1. AgO3P [P212121]: PBE calculated least direct gap 2.42 eV
2. F6Ni2Pb [P-31m]: r²SCAN+U density 5.71 g/cm³
3. FeRbS2 [Immm]: r2SCAN largest atomic moment 3.24 μB, magnetisation 0.00 T, lead of parallel spins over the best other order -572 meV per magnetic atom; vs expt.: FeRbS2 (C2/c): ordered moment 1.83 μB (for Fe, ordered moment quoted from Bronger and co-workers)
4. Ga2PdS4 [C2/m]: HSE06 calculated least direct gap 2.06 eV
5. Cl3Zr [Pmmn]: r²SCAN+D4 volume 26 Å³/atom; vs expt.: Cl3Zr (C2/m): volume 40.84 Å³/atom (diffraction)
6. CoTe3Th [Cmcm]: r2SCAN largest atomic moment 1.33 μB, magnetisation 0.09 T, size of the spin polarisation at Fermi level 94 %, lead of parallel spins over the best other order 21 meV per magnetic atom
7. As2Au3KTl2 [R-3m]: r²SCAN+rVV10 energy of formation -0.2 eV/atom
8. MnSe [P-43m]: r2SCAN density 4.26 g/cm³, energy above competing phases 36 meV/atom, cohesive energy 3.78 eV/atom; vs expt.: MnSe (Fm-3m): density 5.55 g/cm³ (288 K); MnSe (α, Fm-3m): cohesive energy 697.5 kJ/mol (298 K, mass spectrometry)